rhombohedral Hf₂Mn₃Ir in R-3m, under biaxial strain of -1% in the (11-20) plane / optPBE-vdW (remark: not the ground state; doubtful) / atomic volume 15 Å3/atom
Hg3SSe2 in P3m1, at 2 GPa / PET-OMat-S (machine-learned potential) / atomic volume 28 Å3/atom
rhombohedral Mg₃Cd₄S₅Se₂ in R3m / MACE-MPA-0 (machine-learned potential) / atomic volume 26 Å3/atom
orthorhombic Ga₃AlAsSb₃ in Pmm2, under biaxial strain of -1.2% in the (100) plane / DFT-PBEsol / atomic volume 27 Å3/atom
hexagonal Ru₂N in P6₃/mmc / PET-OMat-S (machine-learned potential) / atomic volume 11 Å3/atom
monoclinic Bi₂InSbTe₆ in Cm / rVV10 / atomic volume 35 Å3/atom
tetragonal ZrNbSb in I4/mmm, under biaxial strain of +2% in the (100) plane / r²SCAN+D3(BJ)+SOC / atomic volume 21 Å3/atom
tetragonal W₅Cr in P4/mmm / HISS / atomic volume 15 Å3/atom
rhombohedral CdGa₄Bi₄Se in R3m / DFT-r2SCAN / atomic volume 31 Å3/atom
wurtzite GaN in P63mc, -1.2% uniaxial strain along [11-20] / rMS-RPBEl / atomic volume 11 Å3/atom [lab value: unstrained GaN (P63mc): volume = 11.52 Å³/atom (diffraction)]
rhombohedral Cs₂RbZn₃H₉ in R-3m / DFT-PBEsol / atomic volume 14 Å3/atom
rhombohedral NaSc₂BiO₆ in R3, at 8 GPa / DFT-HSE06 / atomic volume 12 Å3/atom
monoclinic Na₂YBiTe₃Se in Pm, under biaxial strain of -1% in the (010) plane / DFT-r2SCAN / atomic volume 31 Å3/atom
trigonal Ga₆NP₄As in P3m1 / rev-vdW-DF2 / atomic volume 19 Å3/atom
tetragonal WZrTa₂Ge₂ in I4mm / r²SCAN-L / atomic volume 18 Å3/atom
MgBeSbH in P3m1 / DFT-r2SCAN / atomic volume 16 Å3/atom
WSSe in P3m1 / rVV10 / atomic volume 20 Å3/atom
orthorhombic Y₂Co₂Ga in Immm / DFT-HSE06 / atomic volume 18 Å3/atom
zinc-blende HgTe / TM / atomic volume 35 Å3/atom [lab value: volume = 33.85 Å³/atom (diffraction)]
tetragonal Sc₃CoIn₂ in P4/mmm / PET-OMat-S (machine-learned potential) / atomic volume 20 Å3/atom
trigonal CoPdAg₂In in P3m1 / DFT-HSE06 / atomic volume 19 Å3/atom
MgHfPtZn in F-43m / PBEsol+SOC / atomic volume 17 Å3/atom
rhombohedral Mg₂Zn₃SSe₄ in R3m, under biaxial strain of +0.8% in the (10-10) plane / DFT-HSE06 / atomic volume 24 Å3/atom
trigonal Al₃AsSb₂ in P3m1 / DFT-PBEsol / atomic volume 27 Å3/atom